Calculated properties

When tetragonal tungsten silicide is calculated with PBE, the volume is 13.7 Å³ per atom. Experimentally, WSi2 (I4/mmm) has a volume of 13.48 Å³/atom (diffraction).
When 4H-zinc monosulfide is calculated with GW (G0W0 from PBEsol), the computed band gap is 3.08 eV. Experimentally, it has a band gap of 3.85 eV (4H).
We ran rSCAN on BiTeF in P6_3mc, No. 186 and found that its hole mass (harmonic mean over directions) is 0.505 m_e.
We ran PBE+D3(BJ) on a nanosheet of InBiPBr (parallel-stacked bilayer, Bi on top of Br) (remark: doubtful) and found that its work function is 4.93 eV.
When Cs2V2I3Br3 in P-6m2, No. 187 (1/1 superlattice) is calculated with r²SCAN, the density is 4.390 g/cm³, the mean distance to the nearest neighbour is 2.987 Å, the lattice constant a is 8.011 Å, the lattice constant c is 6.726 Å, the mean distance from Br to its 2 nearest neighbours is 2.659 Å and the mean distance from I to its 2 nearest neighbours is 2.854 Å.
When TaWN in R-3m, No. 166 (4/4 superlattice) is calculated with PET-OMat-S (machine-learned potential), the volume is 12.8 Å³ per atom.
We ran MACE-MPA-0 (machine-learned potential) on InAlPSb in P3m1, No. 156 and found that its shear modulus (Hill average) is 25.38 GPa, its Young's modulus (Hill average) is 66.53 GPa, its elastic constant C11 is 91.31 GPa, its elastic constant C12 is 45.23 GPa, its elastic constant C13 is 34.02 GPa and its elastic constant C33 is 118.3 GPa.
We ran HSE06@PBE on Zn6SSe5 in Cm, No. 8 and found that its computed band gap is 2.42 eV.
When a nanosheet of AsSbSe2Te (two monolayers in the same orientation, selenium above selenium) is calculated with HSE06@PBE (remark: doubtful), the computed smallest direct gap is 0.987 eV.
We ran LDA on ZrTiCl2F2 in P-3m1, No. 164 (2/2 superlattice) and found that its density of states within about 0.4 eV of the Fermi level is 0.821 states/eV per atom, its spin polarisation near the Fermi level is 27.38 % and its largest spin moment on one atom is 0.818 μB.
We ran PET-MAD-S 1.6 (machine-learned potential) on TaMoAs2 in P21/m and found that its formation energy is -0.42 eV per atom.
When a nanosheet of boron nitride (BN) (parallel-stacked bilayer, N on top of B) is calculated with r²SCAN+rVV10, the binding energy of the two layers is 0.320 J/m².
We ran PET-OMAD-S (machine-learned potential) on BaAl4 in I4/mmm, No. 139 and found that its volume is 22.9 Å³ per atom.
When Mn2Fe2CoNi in P4mm, No. 99 (1/1 superlattice) is calculated with MEAM (force field), the volume is 11.7 Å³ per atom.
We ran PBE on ordered Hf0.5Zr0.5 in P-3m1, No. 164 (2/2 superlattice) and found that its resistivity times mean free path, ρλ (along c) is 13.94 10⁻¹⁶ Ω m².
When Mg2ZnCdTe4 in P-4m2, No. 115 (1/1 superlattice) is calculated with PBEsol+SOC, the electron effective mass is 0.11 electron masses.